Simulation summary

## Hf2Ti2IrCu [P4/mmm, #123], -2.4% biaxial strain in the (001) plane
r²SCAN results
lattice parameter a: 3.018 Å
c lattice constant: 10.91 Å
density: 11.83 g/cm^3
mean nearest-neighbor separation: 2.749 Å
shortest Ir–neighbor distance in the first coordination shell: 2.682 Å
longest Ir–X distance (X = first-shell neighbor): 2.682 Å

## In2Al2NAs3 [Pmm2, #25], +1% uniaxial strain along [001]
r²SCAN results
lattice parameter a: 3.988 Å
length of lattice vector b: 7.884 Å
c lattice constant: 5.527 Å
density: 4.992 g/cm^3
mean nearest-neighbor separation: 2.258 Å
shortest Al–neighbor distance in the first coordination shell: 1.906 Å

## stannite Cu2ZnGeSe4, +0.75% biaxial strain in the (110) plane
r²SCAN results
lattice parameter a: 5.584 Å
c lattice constant: 11.27 Å
density: 5.489 g/cm^3
mean nearest-neighbor separation: 2.412 Å
shortest Se–neighbor distance in the first coordination shell: 2.400 Å
longest Se–X distance (X = first-shell neighbor): 2.490 Å
lab value: unstrained Cu2ZnGeSe4 (stannite, I-42m): a = 5.61, c = 11.047 Å (300 K); unstrained Cu2ZnGeSe4 (tetragonal stannite, I-42m): density = 5.5 g/cm³ (observed)

## NbVF6 [I4/mmm, #139], +1% biaxial strain in the (110) plane
PBEsol results
lattice parameter a: 5.671 Å
c lattice constant: 8.008 Å
density: 3.325 g/cm^3
mean nearest-neighbor separation: 1.996 Å
shortest Nb–neighbor distance in the first coordination shell: 1.990 Å
longest Nb–X distance (X = first-shell neighbor): 2.010 Å

## Ag2Ga2SSe3 [P1, #1]
r²SCAN results
lattice parameter a: 5.880 Å
length of lattice vector b: 6.007 Å
c lattice constant: 6.842 Å
density: 5.428 g/cm^3
mean nearest-neighbor separation: 2.400 Å

## Ca2LaAgS4 [P2/m, #10]
PBEsol results
lattice parameter a: 6.753 Å
length of lattice vector b: 4.062 Å
c lattice constant: 7.015 Å
density: 4.173 g/cm^3
mean nearest-neighbor separation: 2.802 Å
β (conventional cell): 109.8 °

## high-pressure clinoenstatite (MgSiO3) [C2/c], +1% biaxial strain in the (100) plane
r²SCAN results
lattice parameter a: 9.369 Å
length of lattice vector b: 8.887 Å
c lattice constant: 5.037 Å
density: 3.264 g/cm^3
mean nearest-neighbor separation: 1.701 Å
shortest Mg–neighbor distance in the first coordination shell: 1.999 Å
lab value: unstrained MgSiO3 (enstatite, Pbca): density = 3.194 g/cm³ (298 K, X-ray diffraction)

## W2MoSe4Te2 [P3m1, #156], +0.75% biaxial strain in the (0001) plane
HSE06+D3 results
lattice parameter a: 3.359 Å
c lattice constant: 20.83 Å
density: 8.444 g/cm^3
mean nearest-neighbor separation: 2.581 Å
shortest Mo–neighbor distance in the first coordination shell: 2.675 Å
longest Mo–X distance (X = first-shell neighbor): 2.675 Å

## rutile PbO2, +1% biaxial strain in the (110) plane
r²SCAN results
lattice parameter a: 5.009 Å
c lattice constant: 3.447 Å
density: 9.189 g/cm^3
mean nearest-neighbor separation: 2.179 Å
shortest O–neighbor distance in the first coordination shell: 2.166 Å
longest O–X distance (X = first-shell neighbor): 2.204 Å
lab value: unstrained PbO2 (C4 (rutile) type, P42/mnm): a = 4.96, c = 3.39 Å; unstrained PbO2 (tetragonal, P42/mnm): density = 9375 kg/m³, or 9.375 g/cm³ (293 K)

## MgHgTe2 [Pmn21, #31], +0.75% uniaxial strain along [010]
HSE06 results
lattice parameter a: 4.618 Å
length of lattice vector b: 9.248 Å
c lattice constant: 6.481 Å
density: 5.760 g/cm^3
mean nearest-neighbor separation: 2.810 Å
shortest Hg–neighbor distance in the first coordination shell: 2.840 Å

## HfZr2VN4 [Cm, #8]
PBEsol results
lattice parameter a: 5.458 Å
length of lattice vector b: 3.154 Å
c lattice constant: 10.30 Å
density: 8.898 g/cm^3
mean nearest-neighbor separation: 2.197 Å
β (conventional cell): 100.1 °

## ScRhGe [P-62m, #189], -1.6% uniaxial strain along [11-20]
r²SCAN results
lattice parameter a: 6.655 Å
c lattice constant: 3.863 Å
density: 7.487 g/cm^3
mean nearest-neighbor separation: 2.605 Å
shortest Rh–neighbor distance in the first coordination shell: 2.512 Å
longest Rh–X distance (X = first-shell neighbor): 3.117 Å
lab value: unstrained ScRhGe (P-62m): a = 6.672, c = 3.794 Å